Computed values

According to GW (G0W0 from PBE), Ga3AlN4 (Pm) (-3% biaxial strain in the (001) plane) has a computed E_gap of 3.70 eV. As measured, Ga3AlN4 (alloy, P63mc) has a band gap of 3.95 eV (film, 106 nm, 300 K, spectroscopic ellipsometry).